{"compound": "MnS", "space_group": "Fm-3m", "method": "GGA-PBEsol", "remark": "not the ground state", "lattice parameter a [Å]": 4.963, "density [g/cm³]": 4.728, "average nearest-neighbor distance [Å]": 2.481, "measured": "a = 5.22 Å, density 4 g/cm³"}
{"compound": "monoclinic zirconium(IV) silicate (ZrSiO4)", "space_group": "C2, #5", "system": "under an applied pressure of 4 GPa", "method": "vdW-DF-cx", "V/N [Å³/atom]": 13.6, "measured": "ZrSiO4 (I41/amd) at ambient pressure: volume 10.90 Å³/atom (diffraction)"}
{"compound": "monoclinic CoGe4Ni2Pd", "space_group": "Pm, #6", "system": "+1.5% [100] uniaxial strain", "method": "optB86b-vdW", "density of electronic states g(E) within roughly 0.2 eV on either side of the Fermi level [states/eV per atom]": 0.306}
{"compound": "cubic C3GeSn4", "space_group": "P-43m, #215", "method": "r²SCAN", "bulk elastic modulus [GPa]": 103}
{"compound": "hexagonal GaInS2", "space_group": "P-6m2, #187", "system": "-0.75% [1-100] uniaxial strain", "method": "PBE+D3(BJ)", "hole eff. mass (directional harmonic avg.) [mₑ]": 0.359, "energy relative to the unstrained structure [meV atom⁻¹]": 0.401, "uniaxial stress σ (positive in tension) [GPa]": -0.600}
{"compound": "tetragonal MoN2V", "space_group": "P4/mmm, #123", "system": "under an applied pressure of 6 GPa", "method": "revTPSS", "remark": "doubtful", "average band velocity magnitude at E_F [10⁵ m/s]": 3.933, "largest local magnetic moment (spin contribution) [μB]": 0.808}
{"compound": "Mn2RuPtAs2", "space_group": "Pmn21", "method": "MACE-MPA-0 (machine-learned potential)", "V/N [Å³/atom]": 15.6}
{"compound": "HfVSe4", "space_group": "P21/c", "method": "GGA-PBE", "density of electronic states g(E) within roughly 0.4 eV on either side of the Fermi level [states/eV per atom]": 0.451, "spin polarisation in the vicinity of the Fermi level [%]": 70.77, "largest local magnetic moment (spin contribution) [μB]": 1.772}
{"compound": "rhombohedral barium metatitanate", "space_group": "R3m, #160", "system": "under biaxial strain of -1.6% in the (0001) plane", "method": "GGA-PBE", "perpendicular strain ε_⊥ along the (0001) normal [%]": 0.465}
{"compound": "tetragonal calcium lanthanum sulphide (CaLa2S4)", "space_group": "I-42d, #122", "system": "under biaxial strain of +1% in the (001) plane", "method": "SevenNet-0 (machine-learned potential)", "energy relative to the unstrained structure [meV atom⁻¹]": 1.661, "average of the two in-plane principal stresses (tension taken as positive) [GPa]": 1.099}
{"compound": "MoTi7N8", "space_group": "P2/m", "method": "LAK", "remark": "doubtful: it includes the strain energy of another functional's geometry", "heat of formation [eV per atom]": -1.62}
{"compound": "SnSi5C6", "space_group": "P3m1", "method": "PET-OMat-S (machine-learned potential)", "lowest zone-center optical phonon frequency (negative if imaginary) [1/cm]": 95.88}